Q: What does r2SCAN+U give for FeTa2VO8 in P2?
A: The enthalpy of formation is -2.77 eV per atom.

Task: estimate the r²SCAN result for neighborite (NaMgF₃).
Answer: enthalpy of formation -3.51 eV per atom
Experiment gives it a formation enthalpy of -1702 kJ/mol, or -3.527 eV/atom (powder, 298 K, precipitation calorimetry).